When AlN [F4̄3m, no. 216] is calculated with PBEsol, the volume per atom is 10.5 A^3/atom. In experiments on AlN (P63mc), the volume is 10.43 Å³/atom (diffraction).
We ran PBEsol on 2H-InCuO₂ [P6₃/mmc, no. 194] and found that its volume per atom is 13.7 A^3/atom. In experiments on InCuO2 (R-3m), the volume is 13.60 Å³/atom (diffraction).
We ran MACE-MPA-0 (machine-learned potential) on Au5Al [Cmmm] and found that its volume per atom is 17.5 A^3/atom.
We ran PBEsol on L12-ordered CrPt₃ (+2.25% biaxial strain in the (110) plane) and found that its volume per atom is 14.8 A^3/atom. In the lab, unstrained CrPt3 (Pm-3m) shows a volume of 14.52 Å³/atom (diffraction).
When Mg₂Hg₄Te₃Se₃ [P1, no. 1] is calculated with PET-OMat-S (machine-learned potential), the volume per atom is 32.7 A^3/atom.
We ran PBEsol on Ag₃NbO₄ [Imm2, no. 44] and found that its volume per atom is 16.8 A^3/atom.
When α-GeTe (+1% biaxial strain in the (0001) plane) is calculated with mBEEF (remark: doubtful: the cell may not be fully relaxed), the volume per atom is 27.1 A^3/atom. Experiment gives unstrained GeTe (Fm-3m) a volume of 27.16 Å³/atom (diffraction).
We ran r²SCAN+SOC on Ti₃Mo₃SnGe [R3, no. 146] and found that its volume per atom is 16.1 A^3/atom.
When ilmenite-type ZnGeO₃ [R3̄, no. 148] is calculated with HSE06, the volume per atom is 9.9 A^3/atom.
We ran PBEsol on InAl₂N₃ [Imm2, no. 44] (+1.2% biaxial strain in the (001) plane) and found that its volume per atom is 12.0 A^3/atom.
We ran SG4 on PdIrGeSi [P4mm, no. 99] and found that its volume per atom is 14.5 A^3/atom.
We ran HSE06 on Mn₂Pb [P6₃/mmc, no. 194] (remark: doubtful) and found that its volume per atom is 21.5 A^3/atom.